r2SCANh run on SbO₂F in Cc, no. 9 finished: volume = 12.4 Å³/atom
r2SCAN+rVV10 run on RbNaIrO4 in C2/c finished: volume = 15.3 Å³/atom
DFT-r2SCAN run on UNiBi2 in P4/nmm finished: volume = 24.3 Å³/atom
r2SCAN+rVV10 run on Hg₆B₈O₁₅ in C2/c, no. 15 finished: volume = 13.5 Å³/atom
DFT-r2SCAN run on Co6BP2 in P-62m finished: volume = 9.9 Å³/atom
r2SCANh run on La₄N₂Te₃ in C2/m, no. 12 finished: volume = 29.3 Å³/atom
r2SCAN+rVV10 run on CaMn₂N₂ in I4/mmm, no. 139 finished: volume = 12.4 Å³/atom
DFT-r2SCAN run on Sr₄NiGe₃O₁₂ in C2/m, no. 12, spin-paired calculation finished: volume = 11.5 Å³/atom
DFT-r2SCAN run on half-Heusler TiCoAs finished: volume = 14.4 Å³/atom
DFT-PBE run on BeB4 in Pnma finished: volume = 8.3 Å³/atom
DFT-HSE06 run on Cs3AuO3 in C2/m finished: volume = 24.9 Å³/atom
DFT-r2SCAN run on Na₃VO₄·3H₂O in R3, no. 146 finished: volume = 9.3 Å³/atom
DFT-r2SCAN run on Pr₂Tc₃O₉ in P-3c1, no. 165 finished: volume = 12.8 Å³/atom
r2SCAN+rVV10 run on DyB₃O₆ in P2₁/c, no. 14 finished: volume = 11.7 Å³/atom
DFT-r2SCAN run on GaTaO₄ in Pc, no. 7 finished: volume = 10.2 Å³/atom
DFT-r2SCAN run on Mg(CO₂)(SO₄) in Imm2, no. 44 finished: volume = 13.2 Å³/atom
DFT-r2SCAN run on Na₂HgIn in F-43m, no. 216 finished: volume = 23.8 Å³/atom
DFT-PBE run on ZrNbCH in P-3m1, no. 164 finished: volume = 12.0 Å³/atom
r2SCAN+U+rVV10 run on Cs₂FeCrBr₆ in Cc, no. 9 finished: volume = 31.0 Å³/atom
DFT-r2SCAN run on Hf₄Os₅Sn in R-3m, no. 166, spin-paired calculation finished: volume = 17.0 Å³/atom
DFT-PBE run on BaMg2Sb2 in P-3m1 finished: volume = 32.9 Å³/atom; vs experiment: volume = 31.92 Å³/atom (diffraction)
DFT-PBE run on LaPtPb in P-62m finished: volume = 25.4 Å³/atom
r2SCAN+U run on LiGaVO₄ in C2/c, no. 15 finished: volume = 10.1 Å³/atom
DFT-r2SCAN run on Sc3Ni2ZnAl3 in P-6 finished: volume = 16.3 Å³/atom
DFT-r2SCAN run on NbMn₆Ge₆ in Immm, no. 71 finished: volume = 14.0 Å³/atom
r2SCAN+rVV10 run on IrTe₆I₃ in R-3c, no. 167 finished: volume = 34.4 Å³/atom
r2SCAN+rVV10 run on NiSbTe in P2₁3, no. 198 finished: volume = 20.9 Å³/atom
DFT-r2SCAN run on La₂Ni₂I in P2/m, no. 10 finished: volume = 26.5 Å³/atom
DFT-PBE run on Cs₃RbTe in Pm-3m, no. 221, spin-paired calculation finished: volume = 86.4 Å³/atom
DFT-r2SCAN run on KIrS2 in R-3m finished: volume = 20.0 Å³/atom
r2SCAN+D4 run on GeH₄ in I4₁/a, no. 88 finished: volume = 14.5 Å³/atom
DFT-PBE run on SmSI in Pca2₁, no. 29 finished: volume = 30.2 Å³/atom; vs experiment: SmSI (R-3m): volume = 32.46 Å³/atom (diffraction)